Simulation summary

Compound  Space group  System  observed  Theory  Remark  Result
zinc-blende ZnTe  -  -  hole mass = 0.65 m_e (zincblende, 300 K)  PBE+D4  -  harmonic mean of the directional hole effective masses 0.190 m_0
tetragonal gallium aluminum nitride GaAl3N4  I-42m  -4.5% isotropic strain within the (100) plane  -  DFT (PBE)  doubtful  harmonic mean of the directional hole effective masses 0.637 m_0
wurtzite ZnS  P63mc  +2.25% biaxial strain in the (0001) plane  -  DFT (LDA)  -  strain energy 9.218 meV per atom; average in-plane stress (σxx + σyy)/2 (tensile > 0) 3.599 GPa
HfNiGe  F-43m  -  -  DFT (PBEsol)  doubtful  static dielectric constant ε0 24.0
tetragonal sodium calcium arsenide NaCaAs  P4/nmm  -  -  DFT (PBEsol)  doubtful  relative permittivity εr (electronic contribution, averaged over directions) 6.944; directionally averaged long-wavelength refractive index 2.635
cubic indium telluride InTe  Fm-3m  -  electron–phonon coupling constant = 0.63 (cubic rocksalt, by McMillan's formula, specific heat with McMillan formula)  DFT (r2SCAN)  -  e-ph coupling constant 0.806; electron mean free path at 300 K 5.168 nm
tetragonal lanthanum ruthenium phosphide LaRu2P2  I4/mmm  constrained to the LaRu2Si2 lattice  -  DFT (PBE)  -  D(E) averaged from about 0.2 eV below to about 0.2 eV above EF 0.466 states/eV per atom
trigonal HfSiC2  P3m1  uniaxial strain ε = -0.8% along [1-100]  -  PBEsol on HSE06 bands+SOC  -  Tr(μh)/3 at T = 300 K 43.71 cm²/Vs; hole mobility parallel to the applied stress at 300 K 54.66 cm²/Vs; average hole mobility perpendicular to the stress at 300 K 38.23 cm²/Vs